Formula & Space group & System & Theory & Remark & Result & measured \\
\hline
Sr$_{2}$Ta$_{2}$O$_{7}$ (strontium pyrotantalate) & Cmc2$_{1}$, No. 36 & uniaxially strained by -0.75% along [010] & r2SCAN & - & lattice constant a 3.970 Å; lattice constant b 27.15 Å; lattice constant c 5.717 Å; density 6.996 g/cm³; mean distance to the nearest neighbour 2.040 Å; shortest distance from O to its first shell of neighbours 1.858 Å & Sr2Ta2O7 (Cmc21): a = 3.94, b = 27.15, c = 5.692 Å (diffraction, on the paper's own axes) \\
monoclinic C12H8AuN5O3 & C2, No. 5 & ε_biax = -1.5% in the (001) plane & r²SCAN+D3(BJ) & - & lattice constant a 25.82 Å; lattice constant b 6.896 Å; lattice constant c 3.604 Å; density 2.418 g/cm³; mean distance to the nearest neighbour 1.187 Å; shortest distance from C to its first shell of neighbours 1.080 Å & - \\
InGa3P2Sb2 & Cmm2 & +1.5% uniaxial strain along [100] & r2SCAN & - & lattice constant a 8.433 Å; lattice constant b 8.358 Å; lattice constant c 5.882 Å; density 5.042 g/cm³; mean distance to the nearest neighbour 2.501 Å; shortest distance from Sb to its first shell of neighbours 2.614 Å & - \\
YScTi$_{2}$V$_{2}$Ir$_{4}$ & C222, No. 21 & - & r2SCAN & - & lattice constant a 5.920 Å; lattice constant b 10.34 Å; lattice constant c 5.931 Å; density 10.07 g/cm³; mean distance to the nearest neighbour 2.620 Å; shortest distance from V to its first shell of neighbours 2.469 Å & - \\
RuI$_{3}$ (ruthenium(III) iodide) & P$\bar{3}$1m, No. 162 & - & r²SCAN+rVV10 & - & lattice constant a 6.806 Å; lattice constant c 6.467 Å; density 6.168 g/cm³; mean distance to the nearest neighbour 2.679 Å & RuI3 (hexagonal, P63/mcm): density = 6 g/cm³ (298 K) \\
AgCuInGaSe$_{4}$ & I$\bar{4}$, No. 82 & - & HSE06 & - & lattice constant a 5.922 Å; lattice constant c 11.40 Å; density 5.580 g/cm³; mean distance to the nearest neighbour 2.481 Å; shortest distance from In to its first shell of neighbours 2.610 Å; longest distance from In to its first shell of neighbours 2.610 Å & - \\
AgCuBi$_{2}$O$_{2}$S$_{2}$ & P$\bar{4}$m2, No. 115 & - & r²SCAN+D3(BJ) & - & lattice constant a 3.881 Å; lattice constant c 8.868 Å; density 8.523 g/cm³; mean distance to the nearest neighbour 2.429 Å & - \\
Bi2GaSbTe6 & Pm & Pm order with 50% unlike pairs & r²SCAN+rVV10 & - & lattice constant a 7.432 Å; lattice constant b 4.237 Å; lattice constant c 10.65 Å; density 6.948 g/cm³; mean distance to the nearest neighbour 2.906 Å & - \\
Pt3Mn4 & R3 & at 5 GPa & PBEsol & not the ground state; doubtful: the cells may be in different spin or electronic states, so their differences needn't come from the stated change & lattice constant a 6.967 Å; lattice constant c 6.587 Å; density 14.48 g/cm³; mean distance to the nearest neighbour 2.592 Å; shortest distance from Pt to its first shell of neighbours 2.586 Å; longest distance from Pt to its first shell of neighbours 2.756 Å & - \\
IrNiSi4 & R-3m & +0.8% uniaxial strain along [0001] & r2SCAN & - & lattice constant a 3.906 Å; lattice constant c 19.38 Å; density 7.068 g/cm³; mean distance to the nearest neighbour 2.366 Å; shortest distance from Si to its first shell of neighbours 2.337 Å; longest distance from Si to its first shell of neighbours 2.749 Å & - \\
Au$_{2}$SnSb$_{2}$ & R$\bar{3}$m, No. 166 & under biaxial strain of -3% in the (0001) plane & r2SCAN & - & lattice constant a 4.021 Å; lattice constant c 25.57 Å; density 10.52 g/cm³; mean distance to the nearest neighbour 2.846 Å; shortest distance from Sb to its first shell of neighbours 2.848 Å; longest distance from Sb to its first shell of neighbours 3.021 Å & - \\
SrCaMgPAs & Cmc2$_{1}$, No. 36 & under biaxial strain of +3.6% in the (100) plane & HSE06 & - & lattice constant a 4.233 Å; lattice constant b 17.22 Å; lattice constant c 7.516 Å; density 3.127 g/cm³; mean distance to the nearest neighbour 2.791 Å; shortest distance from Mg to its first shell of neighbours 2.559 Å & - \\
InF3 & R-3c & -1% biaxial strain in the (0001) plane & r2SCAN & doubtful: the pseudopotential, basis or grid may have caused an error & lattice constant a 5.194 Å; lattice constant c 14.81 Å; density 4.949 g/cm³ & unstrained InF3 (VF3 type, R-3c): a = 5.419, c = 14.43 Å; unstrained InF3 (hexagonal, R-3c): density = 4.39 g/cm³ (298 K) \\
Bi$_{2}$RuAlO$_{6}$ & R$\bar{3}$, No. 148 & under biaxial strain of +1% in the (0001) plane & r2SCAN & - & lattice constant a 5.668 Å; lattice constant c 12.76 Å; density 9.011 g/cm³; mean distance to the nearest neighbour 2.031 Å; shortest distance from Bi to its first shell of neighbours 2.386 Å; longest distance from Bi to its first shell of neighbours 2.419 Å & - \\
Co6N & P-31m & spins ferromagnetic & PBEsol & - & lattice constant a 4.367 Å; lattice constant c 4.146 Å; density 8.915 g/cm³; mean distance to the nearest neighbour 1.840 Å & - \\
ZrNi$_{2}$Ge$_{3}$ & I4/mmm, No. 139 & - & r2SCAN & - & lattice constant a 3.917 Å; lattice constant c 23.89 Å; density 7.727 g/cm³; mean distance to the nearest neighbour 2.398 Å & - \\
AgBi$_{2}$F$_{8}$ & C2/m, No. 12 & - & r2SCAN & - & lattice constant a 14.65 Å; lattice constant b 3.647 Å; lattice constant c 5.805 Å; density 7.649 g/cm³; mean distance to the nearest neighbour 2.306 Å; β of the conventional cell 108.5 ° & - \\
LiLa$_{2}$RuO$_{6}$ & C2/m, No. 12 & under biaxial strain of -3.6% in the (001) plane & HSE06 & - & lattice constant a 9.285 Å; lattice constant b 5.285 Å; lattice constant c 5.659 Å; density 6.954 g/cm³; mean distance to the nearest neighbour 2.023 Å; shortest distance from La to its first shell of neighbours 2.383 Å & - \\
Y2ScNi9 & R-3m & at 1.5 GPa & PBEsol & - & lattice constant a 4.812 Å; lattice constant c 23.95 Å; density 7.789 g/cm³; mean distance to the nearest neighbour 2.487 Å; shortest distance from Ni to its first shell of neighbours 2.383 Å; longest distance from Ni to its first shell of neighbours 3.092 Å & - \\
Mo$_{2}$CoNi$_{2}$Si$_{4}$ & P3m1, No. 156 & - & r2SCAN & - & lattice constant a 3.695 Å; lattice constant c 10.54 Å; density 6.404 g/cm³; mean distance to the nearest neighbour 2.332 Å & - \\
IrRu$_{5}$ & Cmmm, No. 65 & under biaxial strain of -2% in the (001) plane & r2SCAN & - & lattice constant a 3.725 Å; lattice constant b 11.17 Å; lattice constant c 3.869 Å; density 14.40 g/cm³; mean distance to the nearest neighbour 2.625 Å; shortest distance from Ru to its first shell of neighbours 2.612 Å & - \\
Sn$_{2}$SeTe & Pmn2$_{1}$, No. 31 & - & r²SCAN+rVV10 & - & lattice constant a 4.269 Å; lattice constant b 11.84 Å; lattice constant c 4.729 Å; density 6.172 g/cm³; mean distance to the nearest neighbour 2.848 Å & - \\
AgZn5 & Cmmm & -2.4% biaxial strain in the (001) plane & r2SCAN & - & lattice constant a 3.777 Å; lattice constant b 11.54 Å; lattice constant c 3.959 Å; density 8.366 g/cm³; mean distance to the nearest neighbour 2.666 Å; shortest distance from Zn to its first shell of neighbours 2.635 Å & - \\
Ir$_{3}$Rh & I4/mmm, No. 139 & - & r2SCAN & - & lattice constant a 3.839 Å; lattice constant c 7.682 Å; density 19.94 g/cm³; mean distance to the nearest neighbour 2.714 Å & - \\
MgZn3S4 & P3m1 & - & PBEsol & - & lattice constant a 3.832 Å; lattice constant c 12.59 Å; density 3.615 g/cm³; mean distance to the nearest neighbour 2.333 Å & - \\
Zr$_{2}$Ir$_{2}$Al$_{3}$Ga & Cm, No. 8 & - & r2SCAN & - & lattice constant a 9.720 Å; lattice constant b 4.178 Å; lattice constant c 6.660 Å; density 8.810 g/cm³; mean distance to the nearest neighbour 2.575 Å; β of the conventional cell 90.26 ° & - \\
Ca$_{4}$Se$_{3}$ & R$\bar{3}$m, No. 166 & - & r²SCAN+D3(BJ) & - & lattice constant a 4.130 Å; lattice constant c 40.55 Å; density 3.303 g/cm³; mean distance to the nearest neighbour 2.939 Å & - \\
Pt$_{2}$Si$_{3}$ & P$\bar{3}$m1, No. 164 & - & r2SCAN & - & lattice constant a 3.962 Å; lattice constant c 5.881 Å; density 9.854 g/cm³; mean distance to the nearest neighbour 2.462 Å & - \\
Ru$_{4}$Ag$_{2}$CuNi$_{5}$ & Cm, No. 8 & Cm-type order, 44% pairs of dissimilar atoms & r2SCAN & - & lattice constant a 5.297 Å; lattice constant b 8.606 Å; lattice constant c 7.053 Å; density 10.28 g/cm³; mean distance to the nearest neighbour 2.555 Å; β of the conventional cell 100.8 ° & - \\
MnAu$_{2}$Ag$_{6}$ & P$\bar{1}$, No. 2 & - & PBEsol & - & lattice constant a 3.997 Å; lattice constant b 6.346 Å; lattice constant c 6.484 Å; density 12.28 g/cm³; mean distance to the nearest neighbour 2.809 Å; shortest distance from Au to its first shell of neighbours 2.783 Å & - \\
CeLi$_{2}$In & Fm$\bar{3}$m, No. 225 & - & PBEsol & - & lattice constant a 6.901 Å; density 5.434 g/cm³; mean distance to the nearest neighbour 2.988 Å & - \\
hcp Cu & P63/mmc & - & r2SCAN & - & lattice constant a 2.535 Å; lattice constant c 4.134 Å; density 9.178 g/cm³; mean distance to the nearest neighbour 2.532 Å & Cu (Fm-3m): density = 8.95 g/cm³ (300 K) \\